Computed values

## ordered Mg$_{0.5}$Zn$_{0.5}$O (Pm, monoclinic)
PBEsol+D3(BJ) results
remark: doubtful: it includes the strain energy of another functional's geometry
energy relative to the Pna21 structure: 1.05 meV/atom

## Sr$_{2}$SnBi$_{2}$ (Immm, orthorhombic)
PBEsol results
volume: 33.6 Å³/atom

## Ti$_{8}$Cr (I4/mmm, tetragonal)
PBEsol results
calculated band gap: 0.00 eV

## CoPtAl2 (R3)
PBEsol results
density of states within about 0.4 eV of the Fermi level: 0.670 states/eV per atom
energy relative to the P21 order: -5.807 meV/atom

## Ag3CuS2 (I41/a), -1.6% biaxial strain in the (001) plane
mTASK results
remark: doubtful: the result may have an error that comes from the set-up or the analysis
mean electron effective mass: 0.54 m_e

## Al$_{4}$B$_{3}$P$_{7}$ (Imm2, orthorhombic)
PET-OMat-S (machine-learned potential) results
bulk modulus: 106 GPa

## In$_{3}$S$_{4}$ (Fd$\bar{3}$m, cubic), +1% [001] uniaxial strain
PET-MAD-S 1.6 (machine-learned potential) results
energy relative to the unstrained cell: 0.248 meV/atom
uniaxial stress, positive in tension: 0.334 GPa

## AgAl$_{3}$In$_{2}$Se$_{8}$ (P$\bar{4}$, tetragonal)
GW (G0W0@HSE06) results
calculated smallest direct gap: 2.405 eV
median energy of the optical transitions: 6.838 eV

## CoPtTi$_{2}$Si$_{4}$ (Pm, monoclinic)
PBEsol results
calculated band gap: 0.00 eV

## C16H8N2 (P-1), at 1 GPa
TASK results
calculated smallest direct gap: 1.822 eV

## C6H4ClNO (P21)
rVV10 results
remark: doubtful
mean electron effective mass: 2.61 m_e

## MnRh2Al4 (P4/mmm)
BLYP results
calculated band gap: 0.00 eV

## ordered In$_{0.625}$Ga$_{0.375}$Se$_{0.875}$S$_{0.125}$ (P3m1, trigonal), pressurized to 2 GPa
HSE06+D3 results
volume: 25.9 Å³/atom

## ScSe$_{3}$ (Cmcm, orthorhombic), +2.4% strain along the [010] axis, no transverse cell relaxation
rev-vdW-DF2 results
density of states within about 0.2 eV of the Fermi level: 0.202 states/eV per atom
energy relative to the unstrained cell: 1.908 meV/atom
uniaxial stress, positive in tension: 1.288 GPa

## TiWGe (P4/nmm, tetragonal)
r2SCAN results
density: 10.42 g/cm³
mean distance to the nearest neighbour: 2.596 Å
lattice constant a: 3.718 Å
lattice constant c: 7.019 Å
mean distance from the Ti site to its 5 nearest neighbours: 2.653 Å

## LaBi$_{2}$O$_{4}$Cl (P4/mmm, tetragonal), (001) plane strained biaxially by +1%
r2SCAN results
strain normal to the (001) plane: -0.678 %

## SrTa$_{2}$Sb$_{2}$O$_{11}$ (Cm, monoclinic)
SevenNet-0 (machine-learned potential) results
formation energy: -2.20 eV/atom

## Ir$_{3}$Ni$_{3}$Cd$_{2}$ (Pmmm, orthorhombic)
MACE-MPA-0 (machine-learned potential) results
formation energy: 0.26 eV/atom

## MnSTe (F-43m)
HSE06 results
mean electron effective mass: 0.41 m_e

## ordered Ga$_{0.5}$Al$_{0.5}$As (P$\bar{4}$m2, tetragonal)
AM05 results
mean electron effective mass: 0.07 m_e

## Mg$_{2}$AlSbN$_{4}$ (Pmn2$_{1}$, orthorhombic)
DD-PBE0 results
calculated smallest direct gap: 3.407 eV

## Lu$_{4}$ZrAg$_{5}$ (P4/mmm, tetragonal), same cell size and shape as Sc$_{4}$ZrAg$_{5}$
LDA results
calculated band gap: 0.00 eV

## AlGaSe2 (Cm)
HSE06+D3 results
calculated band gap: 2.15 eV

## Xe (Fm-3m)
rVV10 results
Poisson's ratio (Hill average): 0.281

## LuPdAl (Pnma, orthorhombic), -1.5% [001] uniaxial strain
HSE06 results
calculated band gap: 0.00 eV

## hexagonal gallium(II) sulfide
HSE06+D3 results
lattice constant a: 3.583 Å
lattice constant c: 15.78 Å
density: 3.854 g/cm³
mean distance to the nearest neighbour: 2.327 Å
shortest distance from S to its first shell of neighbours: 2.327 Å
longest distance from S to its first shell of neighbours: 2.327 Å
measured: a = 3.587, c = 15.504 Å (2H hexagonal (beta), X-ray diffraction), density = 3.86 g/cm³ (298 K)

## COTe (R3m, rhombohedral)
HSE06+D3 results
calculated smallest direct gap: 4.150 eV
shear modulus (Hill average): 2.62 GPa
Young's modulus (Hill average): 6.45 GPa
elastic constant C11: 5.86 GPa
elastic constant C12: 1.83 GPa
elastic constant C13: 0.73 GPa

## Ba$_{2}$Mn$_{3}$O$_{5}$ (Immm, orthorhombic)
PBEsol results
formation energy: -1.93 eV/atom

## Ag$_{2}$FeCuP$_{2}$O$_{8}$ (P$\bar{4}$, tetragonal), +1.5% [001] uniaxial strain
revPBE0 results
remark: doubtful: it relaxed to a cell whose proportions differ from the given one's by over 8%
net magnetic moment: 0.36 μB/atom

## Sc3InSe3S3 (R3)
HSE06 results
volume: 23.0 Å³/atom

## Ca$_{2}$OsBiO$_{6}$ (R$\bar{3}$, rhombohedral), (0001) plane strained biaxially by -3%
PBEsol+SOC results
net magnetic moment: 0.26 μB/atom

## K2Li2SrP2 (R-3m), -1% biaxial strain in the (0001) plane
PET-MAD-S 1.6 (machine-learned potential) results
volume: 31.2 Å³/atom